DFT results

When Zr2P2O (No. 12) is calculated with HSE, the volume is 18.7 Å³ per atom.

When AgCuHgSiS4 (No. 82) is calculated with r²SCAN, the volume is 20.7 Å³ per atom.

When HgMg2SSe2 (No. 156) is calculated with Hartree-Fock, the volume is 27.2 Å³ per atom.

We ran GGA-PBEsol on Zr3SiO8 (I-42m) and found that its volume is 10.6 Å³ per atom.

When Pt7Ni2 (No. 162) is calculated with HSE, the volume is 14.6 Å³ per atom.

We ran MACE-MPA-0 (machine-learned potential) on Zr2Ti2PbGa (I4mm) and found that its volume is 20.5 Å³ per atom.

When L12 TaCo3 (+0.75% biaxial strain in the (001) plane) is calculated with EAM (force field), the volume is 12.4 Å³ per atom. Experiment gives unstrained TaCo3 (Pm-3m) a volume of 12.36 Å³/atom (diffraction).

We ran r²SCAN on CaO (No. 136) and found that its volume is 18.3 Å³ per atom. Experiment gives CaO (Fm-3m) a volume of 13.91 Å³/atom (diffraction).